DFT results

r²SCAN predicts that NbScCa2O6 (#14) has a mean atomic volume of 12.2 Å³/atom. r²SCAN+rVV10 predicts that ScNa2Br4F (#123) has a mean atomic volume of 26.9 Å³/atom. r²SCAN gives TiZn (P4/mmm) a mean atomic volume of 15.4 Å³/atom. r²SCAN+rVV10 gives ThNi2 (P6/mmm) a mean atomic volume of 17.9 Å³/atom. In the lab, it shows a volume of 17.47 Å³/atom (diffraction).